At the DD-RSH-CAM level, rhombohedral ordered MgTe0.25Se0.75 (R3m, no. 160) shows a calculated band gap energy Eg from DD-RSH-CAM of 3.22 eV.

When Li2GeO3 (Cmc21) is measured, the optical gap is 6.0 eV. At the DD-RSH-CAM level, orthorhombic Li2GeO3 (lithium metagermanate) (Cmc21, no. 36) shows a calculated band gap energy Eg from DD-RSH-CAM of 8.23 eV.

According to DD-RSH-CAM, cubic TlMgF3 (thallium magnesium fluoride) (Pm-3m, no. 221) has a calculated band gap energy Eg from DD-RSH-CAM of 6.61 eV.

According to DD-RSH-CAM, Ga7BN8 (Cm) has a calculated band gap energy Eg from DD-RSH-CAM of 3.86 eV.

In the lab, ZnGa2GeN4 (alloy, P63mc) shows a band gap of 3.02 eV. According to DD-RSH-CAM, orthorhombic ZnGa2GeN4 (Pmn21, no. 31) has a calculated band gap energy Eg from DD-RSH-CAM of 3.75 eV.

At the DD-RSH-CAM level, Pb3SnTe4 (P4/mmm) shows a calculated band gap energy Eg from DD-RSH-CAM of 0.31 eV.

As measured, ZnGeN2 (Pna21) has a band gap of 3.4 eV (photoluminescence). According to DD-RSH-CAM, orthorhombic zinc germanium nitride has a calculated band gap energy Eg from DD-RSH-CAM of 3.71 eV.

According to DD-RSH-CAM, monoclinic ordered ZnGe0.5Si0.5N2 (P21, no. 4) has a calculated band gap energy Eg from DD-RSH-CAM of 4.84 eV.

Experimentally, BiTaO4 (phase not stated) has a band gap of 2.7 eV. According to DD-RSH-CAM, orthorhombic BiTaO4 (bismuth tantalate) (Pnna, no. 52) has a calculated band gap energy Eg from DD-RSH-CAM of 5.22 eV.